Computed values

Within PBEsol, Hg5Se4Te (space group I-4m2) is found to have a lowest q = 0 optical phonon frequency ν_opt (minus sign if imaginary) of 14.05 cm^-1.
hexagonal Be3La2P4 (space group No. 187) ((0001) plane strained biaxially by -0.75%) was studied in r2SCAN+D3(BJ), where its strain energy equals 1.397 meV atom⁻¹ and its ⟨σ∥⟩ (tension positive) equals -1.317 GPa.
trigonal Ge7Si (space group No. 156) (uniaxial strain ∥ [11-20]: -1.5%) was studied in r2SCAN (remark: without LO-TO splitting), where its ω_max(Γ) equals 402 cm^-1.
Experiment gives ZrO2 (monoclinic, P21/c) a smallest direct gap of 5.3 eV (electron energy loss spectroscopy). Within SCAN, rutile-type ZrO2 (space group P42/mnm) is found to have a theoretical smallest direct gap of 4.030 eV.
SnOS (space group P213) (+3% uniaxial strain along [110]) was studied in PBE, where its theoretical smallest direct gap equals 0.316 eV.
monoclinic MgCdW2O8 (space group No. 3) (uniaxial strain ∥ [001]: +2.4%) was studied in PET-MAD-S 1.6+D3(BJ) (machine-learned potential), where its strain energy equals 3.884 meV atom⁻¹ and its uniaxial normal stress (compression negative) equals 4.450 GPa.
orthorhombic CaZrGa2Pb2 (space group No. 38) was studied in PBEsol (remark: doubtful: it includes the strain energy of another functional's geometry), where its enthalpy of formation equals -0.26 eV/atom.
Within PBE, CsCl-type cobalt monosilicide (space group No. 221) ((111) plane strained biaxially by +3.6%) is found to have a lowest q = 0 optical phonon frequency ν_opt (minus sign if imaginary) of 180.4 cm^-1.
Within HSE06@PBE, orthorhombic Li2PbO2 (space group No. 19) is found to have a theoretical smallest direct gap of 2.904 eV.
Within PBEsol, monoclinic Ga2AlAs3 (space group No. 8) (Cm chemical order, 50% hetero-pairs) (remark: doubtful: it includes the strain energy of another functional's geometry) is found to have an enthalpy of formation of -0.35 eV/atom.
Within r2SCAN+rVV10, tetragonal SrSnBr4 (space group No. 129) (P = 3 GPa) is found to have a cell volume per atom of 28.0 Å³ per atom.
Ba2HfO4 (space group I4/mmm) was studied in PBEsol, where its theoretical energy band gap equals 3.33 eV.